DFT-r2SCAN gives IrAs<sub>2</sub> (P2<sub>1</sub>/c) (using the CoAs<sub>2</sub> cell parameters) a mean distance to the nearest neighbour of 2.337 Å and a mean distance from the Ir site to its 6 nearest neighbours of 2.375 Å.

As measured, unstrained MoPt2 (Immm) has a volume of 14.77 Å³/atom (diffraction). OFR2 predicts that MoPt2 (Immm) (+0.8% biaxial strain in the (100) plane) has a volume of 15.1 Å³/atom.

DFT-PBEsol predicts that MoCa<sub>3</sub>O<sub>6</sub> (C2/m) (remark: without LO-TO splitting) has a highest zone-center phonon of 778 cm-1.

When SrWO4 (I41/a) is measured, the refractive index is 1.8719 (at 589 nm, along c). DFT-r2SCAN gives scheelite SrWO4 (I41/a) a mean electronic relative permittivity of 3.344, a long-wavelength refractive index (mean over directions) of 1.829 and a birefringence (extraordinary less ordinary index) of 0.009.

EV93 predicts that Mg<sub>2</sub>SrH<sub>6</sub> (P4/mmm) has a theoretical band gap of 3.40 eV.

PET-OMat-S (machine-learned potential) gives CaLiAs (P-6m2) an elastic constant C44 of 15.73 GPa, a Poisson's ratio (Hill average) of 0.239, a longitudinal speed of sound in a polycrystal of 4.975 km/s, a transverse speed of sound in a polycrystal of 2.915 km/s and an elastic Debye temperature of 344.9 K.

Measurements on TiCdO3 (Pnma) find a band gap of 2.8 eV (powder, diffuse reflectance). GW (G₀W₀@HSE06) gives TiCdO<sub>3</sub> (R3c) a theoretical smallest direct gap of 4.333 eV.

DFT-PBEsol gives MoAs<sub>2</sub> (P6<sub>3</sub>/mmc) a lowest optical phonon at the zone centre (negative if imaginary) of 57.30 cm⁻¹.

DFT-r2SCAN predicts that Ag<sub>2</sub>RhMg<sub>3</sub> (P4/mmm) has an elastic constant C33 of 97.44 GPa, an elastic constant C44 of 60.74 GPa, a Poisson's ratio (Hill average) of 0.281, a longitudinal speed of sound in a polycrystal of 4.679 km/s, a transverse speed of sound in a polycrystal of 2.584 km/s and an elastic Debye temperature of 334.4 K.

DFT-PBEsol gives SnCdLiNaS<sub>3</sub>Se (P1) a volume of 25.1 Å³/atom.

SevenNet-0 (machine-learned potential) predicts that MgZn4Se2Te3 (I-4m2) has a shear modulus (Hill average) of 16.99 GPa, a Young's modulus (Hill average) of 45.23 GPa, an elastic constant C11 of 71.19 GPa, an elastic constant C12 of 24.63 GPa, an elastic constant C13 of 37.85 GPa and an elastic constant C33 of 59.57 GPa.

DFT-PBEsol gives Zn<sub>3</sub>PbSe<sub>3</sub>Te (Pmm2) (remark: without LO-TO splitting) a highest zone-center phonon of 210 cm-1.